PET-MAD-S 1.6 (machine-learned potential) run on Rh₇V (Fm-3m) finished: bulk modulus = 259 GPa
PET-OMat-S (machine-learned potential) run on CuNi₂Ru (P-6m2), (11-20)-plane biaxial strain: +0.5% finished: volume = 12.0 Å³ per atom
HISS run on LaAsS₂ (Cm) finished: calculated smallest direct gap = 1.507 eV
vdW-DF-cx run on dititanium nitride (Cmcm) (remark: doubtful: it includes the strain energy of another functional's geometry) finished: formation energy = -1.59 eV per atom [observed: Ti2N (P42/mnm): formation enthalpy -397.4 kJ/mol (handbook value quoted as experimental)]
r2SCAN run on Cs₂SeCl₄Br₂ (I4/mmm), (001)-plane biaxial strain: -1.5% finished: lowest optical phonon at the zone centre (negative if imaginary) = 41.04 cm⁻¹, mean electronic relative permittivity = 3.510, long-wavelength refractive index (mean over directions) = 1.874, birefringence (extraordinary less ordinary index) = 0.106
Stillinger-Weber (force field) run on Zn₃Hg₂SSe₄ (R3m) (remark: without LO-TO splitting) finished: highest zone-center phonon frequency = 408 cm⁻¹
r2SCAN run on Cd₂SrCs₂S₄ (C2/m) finished: hole mass (harmonic mean over directions) = 1.061 m_e
HSE06+D3(BJ) run on ZnBeI₃Br (P1) finished: calculated smallest direct gap = 4.540 eV
PBEsol run on RbCa2Cl5 (Immm), at 3 GPa finished: static dielectric constant = 7.0
WC run on MgRh2NiC (P4/mmm), -1.6% biaxial strain in the (110) plane finished: volume = 12.1 Å³ per atom
r²SCAN+SOC run on CuTiSc (P4/nmm) finished: calculated band gap = 0.00 eV
r2SCAN run on PbMgCs₂Te₄ (I-42m) (remark: doubtful) finished: static dielectric constant = 9.7